| crystal | space group | system | experiment | method | result |
|---|---|---|---|---|---|
| Nb1 W1 | Cmmm | (100) slab, d_slab = 9.7 Å | - | DFT-PBE | average nearest-neighbor distance 2.719 Å; slab thickness between the outermost nuclei 8.037 Å; shortest nearest-neighbor distance 2.649 Å |
| Li2TaNbO6 | R3 | W substituting for Nb, 1 in 4 | - | RPBE | cell spin magnetic moment 1 μB; max. atomic spin moment ms 0.620 μB |
| Hf1 S6 Zr2 | P-3m1 | (10-10) slab, d_slab = 8.1 Å | - | SCAN | theoretical electronic band gap 1.56 eV |
| Br2 Cl1 F7 Na8 Tl2 | Pm | - | - | DFT-PBEsol | cell volume per atom 17.7 Å^3/atom |
| Mo1 S4 Ta1 | Pmmn | As replacing S (As_S) (next to 1 Mo and 2 Ta), 1 out of 16 | - | optB88-vdW | density of states within about 0.4 eV of the Fermi energy 0.490 states/eV per atom |
| spinel Mg2GeO4 | - | neutral O monovacancy (V_O), vs. pure elements, 28 atoms/cell | - | DFT-r2SCAN | defect formation energy 4.98 eV |
| Ga4AlAs5 | I-4 | (100) surface, 13.6 Å film | - | DFT-PBE | surface formation energy 0.88 J m⁻² |
| C2 Si1 Ti1 | P3m1 | N replacing C (N_C) (next to 1 Si and 3 Ti), ε_biaxial = -1.5%, strain plane (0001) in the ordered-cell basis, doping level 1/16 | - | SevenNet-l3i5 (machine-learned potential) | energy of substitution -3.35 eV |
| ordered Mg0.25Zn0.75O | Cm | neutral O monovacancy (V_O) (site 4 of 8), 32-atom supercell | - | DFT-PBE | average nearest-neighbor outward relaxation at the defect site -0.090 Å; largest atomic shift in the host crystal 0.157 Å |
| GaAl3O6 | R3 | Pb substituting for Ga, 1 in 4 | - | mBJ | cell spin magnetic moment 1 μB; max. atomic spin moment ms 0.261 μB |
| CuAl3 | C2/m | (010) surface, 7.0 Å film | - | PET-OMAD-S (machine-learned potential) | surface formation energy 1.14 J m⁻² |
| 2H-WS2 | P63/mmc | - | volume = 17.68 Å³/atom (diffraction) | vdW-DF2 | cell volume per atom 20.2 Å^3/atom |